Calculated properties

- cubic CoLaO₃ [No. 221], P = 10 GPa: DFT-r2SCAN a 3.739 Å, density 7.810 g/cm3, average nearest-neighbor distance ⟨dNN⟩ 2.024 Å, shortest center-to-vertex distance in the Co coordination polyhedron 1.869 Å, maximum first-shell Co–neighbour separation r_max 1.869 Å, volume strain εV -5.704 % [observed: CoLaO3 (Pm-3m) at ambient pressure: a = 3.82 Å (diffraction); CoLaO3 (R-3c) at ambient pressure: density = 7280 kg/m³, or 7.28 g/cm³ (298 K, theoretical density from lattice constants)]
- indium aluminum antimonide InAl₂Sb₃ [No. 8]: DFT-PBE a 23.36 Å, lattice constant b 4.507 Å, c 7.776 Å, density 4.592 g/cm3, average nearest-neighbor distance ⟨dNN⟩ 2.719 Å